Q: What does DFT-r2SCAN give for PdCd4 (Im-3m)?
A: The formation energy is -0.18 eV/atom.

Task: estimate the DFT-r2SCAN result for Ca$_{2}$MgZn$_{2}$ (Immm, orthorhombic).
Answer: computed band gap 0.00 eV

Q: What does DFT-r2SCAN give for the Zn$_{12}$HfGe$_{5}$O$_{24}$(10$\bar{1}$) surface (P1, triclinic)?
A: The surface energy is 1.07 J/m2.

Task: estimate the DFT-r2SCAN result for Sr4AuCd3 (Pmm2).
Answer: computed band gap 0.00 eV

Q: What does DFT-r2SCAN give for Ag6GeO4(SO4) (I41/amd) (element: O)?
A: The field gradient Vzz at O is 12.94 10²¹ V/m², the asymmetry η of the gradient at O is 0.05, the quadrupole coupling of ¹⁷O is 8.01 MHz and the frequency of ¹⁷O's highest NQR line is 2.40 MHz.

Q: What does DFT-r2SCAN give for the B2 ScCo(100) surface (no spin)?
A: The surface energy is 2.31 J/m2.

Task: estimate the r²SCAN+rVV10 result for YInTe$_{2}$ (R3m, rhombohedral) (remark: without spin-orbit coupling).
Answer: computed band gap 0.09 eV

Q: What does DFT-r2SCAN give for ScGeSe (P4/nmm, tetragonal)?
A: The density is 5.55 g/cm³, the energy above competing phases is 135 meV/atom, the cohesive energy is 4.65 eV/atom and the states at Fermi level is 0.32 per eV per atom.

Q: What does r²SCAN, against HSE06's band edges give for the point defect S$_\text{i}$ in inverse spinel Zn$_{2}$SnO$_{4}$ (Imma, orthorhombic)?
A: The defect's donor level, below the conduction-band bottom is 0.80 eV and the defect's deepest level, from the nearer band edge is 1.27 eV.

Q: What does DFT-r2SCAN give for Ag$_{2}$In$_{3}$ (P$\bar{3}$m1, trigonal)?
A: The computed band gap is 0.00 eV.

In the lab, V2AlC (P63/mmc) shows a shear modulus of 116 GPa and a Young's modulus of 277 GPa (polycrystal, ultrasonic speeds of sound).
Q: What does DFT-r2SCAN give for 211 MAX phase V$_{2}$AlC?
A: The shear modulus is 139 GPa and the Young's modulus is 333 GPa.

Q: What does DFT-r2SCAN give for the (210) surface of NbNiAs (Pnma) (no spin)?
A: The work function is 4.41 eV.

In the lab, Ca3Al2N4 (C2/c) shows a volume of 13.42 Å³/atom (293 K, diffraction).
Task: estimate the r²SCAN+rVV10 result for Ca$_{3}$Al$_{2}$N$_{4}$ (C2/c, monoclinic).
Answer: volume 13.2 Å³/atom

Task: estimate the the study of doping limits (r²SCAN+rVV10, against HSE06's band edges) result for SrCaSn (Pnma).
Answer: n-type doping limit below the conduction-band bottom -0.78 eV, p-type doping limit above the valence-band top -0.68 eV and lower doping limit -0.78 eV

Task: estimate the r²SCAN+rVV10 result for CuZnGaS3 (I-42d).
Answer: volume 18.7 Å³/atom

Task: estimate the G₀W₀@r²SCAN result for Y$_{3}$BiO$_{6}$ (R$\bar{3}$, rhombohedral).
Answer: computed band gap by G0W0 4.40 eV